RPBE gives siderite (FeCO₃) (#167) a spin magnetic moment μ_S on the iron atom of 3.38 μ_B. As measured, it has an ordered moment of 5 μB (calcite type, for Fe, neutron diffraction).

LAK gives CdCl2-type FeCl₂ a spin magnetic moment μ_S on the iron atom of 3.56 μ_B. In the lab, it shows an ordered moment of 4.4 μB (hexagonal, for Fe, neutron diffraction).

r2SCAN+D3 predicts that bcc Fe has a spin magnetic moment μ_S on the iron atom of 2.79 μ_B. Experimentally, Fe (Im-3m) has an ordered moment of 2.18 μB (for Fe, net of 3d and 4s parts, neutron diffraction).

revPBE predicts that CsCl-type FeAl has a spin magnetic moment μ_S on the iron atom of 1.24 μ_B. In the lab, it shows an ordered moment of 0 μB (for Fe).